DFT results

formula; space group; theory; remark; elastic constant C33 [GPa]; elastic constant C44 [GPa]; elastic constant C66 [GPa]; measured
Rb2CuCl4; Cmce; PBEsol; -; 25.1; 13.5; 5.5; -
DyVO4; I41/amd; r²SCAN; -; 331; 49.9; 18.2; C66 15 GPa
V2AlC MAX phase; P63/mmc; BEEF-vdW; -; 326; 150; 130; -
post-perovskite CaPtO3; -; r²SCAN+rVV10; -; 344; 75.5; 99.5; -
PrAlO3; R-3c; PBE; -; 383; 113; 110; -
rock-salt NaCl; Fm-3m; revPBE; -; 37.0; 11.9; 11.9; C44 12.6 GPa (single crystal, 298 K, adiabatic), C66 12.8 GPa (single crystal)
half-Heusler hafnium nickel tin; F-43m, no. 216; revPBE+D3; -; 264; 80.1; 80.1; -
CsCl-type cesium iodide; -; rev-vdW-DF2; -; 25.5; 8.3; 8.3; C44 6.2 GPa (single crystal, 293 K, ultrasonic)
Ni3V2O8; Cmce; HSEsol; -; 256; 68.0; 74.4; -
La3S4; I-43d, no. 220; revTPSS; -; 128; 34.8; 34.8; -
CeOs4P12; Im-3; PBE0; -; 381; 132; 132; -
BaTiSi3O9; P-6c2, no. 188; BEEF-vdW; -; 202; 54.2; 59.1; -
γ-Ni31Si12; -; r²SCAN+D3; -; 350; 69.1; 83.6; -
cesium silver bismuth chloride double perovskite; -; r²SCAN0; -; 46.0; 8.6; 8.6; C44 8.6 GPa (give or take 1, at 293 K, by Brillouin light scattering, on a single crystal)
cubic potassium manganese fluoride; -; r²SCAN; -; 127; 26.0; 26.0; C44 25.6 GPa (cubic, single crystal, Brillouin scattering)
rock-salt sodium fluoride; -; HSE06+D3; -; 129; 28.9; 28.9; C44 28.1 GPa (rocksalt)
hcp magnesium; -; LAK; -; 76.4; 25.1; 23.3; C33 61.7 GPa (experimental value quoted from the AIP Handbook), C44 16.4 GPa (single crystal, 298 K), C66 17 GPa (single crystal)
calcite-type cadmium carbonate; -; revPBE; -; 86.9; 24.8; 35.7; -
zinc-blende ZnTe; -; revPBE; -; 58.5; 28.3; 28.3; C44 31.2 GPa (300 K)
η-carbide-type Ti4Ni2O; -; r²SCANh; -; 318; 116; 116; -
Zr3Al; Pm-3m, no. 221; revPBE+D3; -; 162; 87.0; 87.0; -
zinc-blende aluminum arsenide; -; rVV10; -; 101; 51.2; 51.2; C44 57.2 GPa (zinc blende, 300 K)
monticellite (calcium magnesium orthosilicate); -; optB88-vdW; -; 223; 61.0; 50.0; -
CaF2; Fm-3m; PBE; -; 154; 28.7; 28.7; C44 33.7 GPa (single crystal, 298 K, adiabatic), C66 33.8 GPa (fluorite, single crystal)
europium (Eu); Im-3m, no. 229; rev-vdW-DF2; -; 20.5; 19.4; 19.4; -
C15 HfV2; -; LAK; -; 192; 48.4; 70.1; C44 17 GPa (Laves C15, 200 K)
matlockite-type lead fluorobromide; -; HSE06+D3, on the crystal relaxed again in that; relaxed again to a c axis 7% shorter than its ground state's; 53.9; 23.4; 33.9; -
Pb5Ge3O11; P3; HSE06; -; 68.8; 18.5; 20.2; C33 94.2 GPa (298 K, ultrasonic), C44 22.3 GPa (298 K, ultrasonic), C66 21.1 GPa (298 K, ultrasonic)
Ti2AlC MAX phase; P63/mmc, no. 194; HSE06; -; 304; 124; 138; -
A15 Mo3Si; Pm-3n; PBE; -; 466; 111; 111; C44 130 GPa (single crystal, nanoindentation)
zinc-blende copper(I) chloride; F-43m, no. 216; SCAN; -; 63.1; 14.4; 14.4; C44 14.5 GPa (cubic)
chalcopyrite copper aluminum disulfide; -; LDA; -; 133; 53.2; 52.3; -